Q: What does r2SCAN+rVV10 give for Cl10ORu2Tl4 (space group I4/mmm, #139)?
A: The nearest-neighbour Ru–O distance is 1.83 angstrom, the nearest-neighbour Ru–Cl distance is 2.32 angstrom and the nearest-neighbour Tl–Cl distance is 3.19 angstrom.

Task: estimate the r2SCAN+rVV10 result for Ag5Te6 (space group C2/m).
Answer: optical dielectric constant (real part, 633 nm) -12 and imaginary relative permittivity (2nk) at 633 nm 4.1

Q: What does r²SCAN give for O6Pb2PuSr (space group C2/m, #12)?
A: The nearest-neighbour Pu–O distance is 1.87 angstrom, the nearest-neighbour Pb–O distance is 2.36 angstrom and the nearest-neighbour Sr–O distance is 2.49 angstrom.

Q: What does r²SCAN give for Ni2Si2Y3 (space group Immm, #71)?
A: The width of the hyperbolic frequency range is 0.00 eV and the mean imaginary dielectric constant ε₂ due to interband transitions at wavelengths of 800 to 2500 nm is 36.

Task: estimate the r2SCAN+U result for quadruple perovskite Cu3NaO12Ru4.
Answer: reflectance at 450 nm 34 %, reflectance at 550 nm 26 %, reflectance at 633 nm 30 % and reflectance at 650 nm 29 %

Task: estimate the r²SCAN result for IrLi4O6Pd (space group C2, #5).
Answer: average Bader volume of Li 3.0 Å³, average Bader volume of Pd 10.8 Å³, average Bader volume of Ir 11.9 Å³ and average Bader volume of O 12.5 Å³

Task: estimate the HSE06 result for AgO4PdSb (space group Imma, #74).
Answer: calculated lowest direct bandgap 1.60 eV, calculated band gap in the presence of spin-orbit coupling 1.59 eV and calculated smallest same-k valence-to-conduction gap with SOC 1.59 eV

Q: What does r²SCAN give for F2OSn (space group P21, #4)?
A: The modulus of elasticity in shear is 45.0 GPa, the Young's modulus E is 115 GPa, the Poisson ratio is 0.28, the theoretical density is 5.72 g cm⁻³, the bulk modulus (K) is 80.4 GPa and the elastic anisotropy (universal index) is 0.70.
As measured, F2OSn (cubic) has a density of 4.77 g/cm³.

Task: estimate the r²SCAN result for AmK2O12Te3 (space group R-3m, #166).
Answer: E_above_hull 0.0 meV atom⁻¹, cohesion energy 4.09 eV per atom, theoretical density 5.14 g cm⁻³ and DFT+SOC formation energy -1.607 eV per atom

Q: What does r²SCAN give for Sc3Ir4Ga (space group Pmmm)?
A: The main component Vzz of the EFG tensor at Ga is 2.81 ×10²¹ V/m², the EFG asymmetry parameter η at the Ga site is 0.73, the magnitude of the Ga quadrupole coupling constant is 11.6 MHz and the max. NQR freq. (Ga) is 6.32 MHz.

Task: estimate the r²SCAN result for O2RbYb (space group R-3m, #166).
Answer: bulk modulus B 91 GPa

Q: What does r²SCAN give for V4Zn (space group I4/mmm, #139)?
A: The reflectance at 450 nm is 49 %, the reflectance at 550 nm is 55 %, the reflectance at 633 nm is 56 % and the reflectance at 650 nm is 58 %.

Q: What does r2SCAN + SOC give for BrF8Na2 (space group C2/m, #12)?
A: The magnetocrystalline anisotropy coefficient is 0.019 MJ/m³, the magnetic anisotropy energy (MAE) is 0.0089 meV per magnetic atom and the total spin magnetisation (μ₀M_spin) is 0.08 T.

Task: estimate the r²SCAN result for MgPdPtSn (space group F-43m, #216).
Answer: bulk modulus B 140 GPa

Q: What does r²SCAN give for Ru2Y (space group Fd-3m, #227)?
A: The unscreened intraband plasma energy is 4.02 eV, the lowest plasmon frequency is 10.25 eV, the −Re(ε)/Im(ε) at a wavelength of 633 nm is 0.58, the percentage of solar radiation absorbed by an opaque slab is 30 %, the fraction of daylight transmitted by a 10-nm-thick film is 11 % and the mean imaginary dielectric constant ε₂ due to interband transitions at wavelengths of 800 to 2500 nm is 59.

Q: What does r²SCAN give for LiO6Ra2Ru (space group Fm-3m, #225)?
A: The magnitude of ms(Ru) with SOC is 0.56 μ_B and the total spin magnetic moment with spin-orbit coupling is 1.00 μB per formula unit.

Q: What does r²SCAN give for F6LiMgPd (space group P42nm, #102)?
A: The occupation n_4d per Pd atom is 7.9, the occupied Pd 4d band center relative to the valence band maximum is -3.14 eV, the occupation n_2p per F atom is 5.7 and the occupied F 2p band center relative to the valence band maximum is -3.96 eV.

Task: estimate the HSE06 result for C2H6K3O8P (space group P-1, #2).
Answer: calculated band gap 6.66 eV

Q: What does r2SCAN+U give for MnO5Ti2 (space group C2/c, #15)?
A: The main component Vzz of the EFG tensor at Mn is -3.49 ×10²¹ V/m², the EFG asymmetry parameter η at the Mn site is 0.60, the magnitude of the Mn quadrupole coupling constant is 27.9 MHz, the max. NQR freq. (Mn) is 7.88 MHz, the main component Vzz of the EFG tensor at Ti is 1.60 ×10²¹ V/m² and the EFG asymmetry parameter η at the Ti site is 0.51.

Q: What does r2SCAN+rVV10 shifted to the HSE06 gap give for Cl6CsSmSr (space group P-31c, #163)?
A: The static index of refraction (electronic only) is 1.60, the high-frequency dielectric constant is 2.57, the index of refraction at 589 nm is 1.62, the long-wavelength Δn is 0.010, the refractive-index anisotropy at 589 nm is 0.010 and the νd is 43.

Task: estimate the r2SCAN+rVV10 shifted to the HSE06 gap result for S4SiSr2 (space group Pnma, #62).
Answer: static index of refraction (electronic only) 2.00, high-frequency dielectric constant 4.01, index of refraction at 589 nm 2.06, long-wavelength Δn 0.015, refractive-index anisotropy at 589 nm 0.015 and νd 24

Task: estimate the HSE06 result for GaCr2V2Se8 (space group Imm2).
Answer: calculated band gap 0.25 eV

Q: What does r²SCAN give for B12H12Th (space group Cc, #9)?
A: The nearest-neighbour B–H distance is 1.19 angstrom and the nearest-neighbour Th–H distance is 2.37 angstrom.

Q: What does r²SCAN give for Ag2P7 (space group C2/m, #12)?
A: The occupation n_4d per Ag atom is 9.8, the occupied Ag 4d band center relative to the valence band maximum is -4.38 eV, the occupation n_3p per P atom is 3.5 and the occupied P 3p band center relative to the valence band maximum is -4.44 eV.

Q: What does HSE06 give for SeTeTl4 (space group P21/m, #11)?
A: The calculated lowest direct bandgap is 1.02 eV, the calculated band gap in the presence of spin-orbit coupling is 0.54 eV and the calculated smallest same-k valence-to-conduction gap with SOC is 0.84 eV.

Task: estimate the HSE06 result for Ge2MgMnO6 (space group C2/c, #15).
Answer: calculated band gap 2.78 eV

Q: What does r²SCAN give for CuAl2O4 (space group Fd-3m)?
A: The average volume per atom is 9.4 Å^3/atom.
As measured, it has a volume of 9.33 Å³/atom (diffraction).

Q: What does r²SCAN give for F6KRbTc (space group P-31c, #163)?
A: The calculated lowest direct bandgap is 4.19 eV.

Task: estimate the r²SCAN result for Au4CuHf (space group C2/m, #12).
Answer: absorptive part of the interband relative permittivity at 0.5 eV 50, absorptive part of the interband relative permittivity at 0.75 eV 29, absorptive part of the interband relative permittivity at 1 eV 18, absorptive part of the interband relative permittivity at 1.25 eV 14, absorptive part of the interband relative permittivity at 1.5 eV 12 and absorptive part of the interband relative permittivity at 2 eV 12

Task: estimate the r2SCAN+rVV10 shifted to the HSE06 gap result for ClI2Sc2 (space group C2/m, #12).
Answer: calculated optical absorption onset relative to Eg 0.34 eV, optical absorption edge at 10 μm⁻¹ (direct transitions only) 1.49 eV, direct-transition absorption coefficient α(589 nm) 16 per μm and maximum theoretical PV efficiency for a 0.5-micrometer-thick absorber (direct absorption only) 22.8 %

Q: What does r²SCAN give for YPd5P (space group P4/mmm)?
A: The ρλ product along the least favorable axis is 24.6 ×10⁻¹⁶ Ω m².

Q: What does r²SCAN give for Ag4LaMg8 (space group I4/mmm, #139)?
A: The unscreened intraband plasma energy is 4.16 eV, the minimum unscreened plasma energy over polarizations is 3.94 eV, the lowest plasmon frequency is 9.48 eV, the −Re(ε)/Im(ε) at a wavelength of 633 nm is 0.87, the percentage of solar radiation absorbed by an opaque slab is 26 % and the fraction of daylight transmitted by a 10-nm-thick film is 30 %.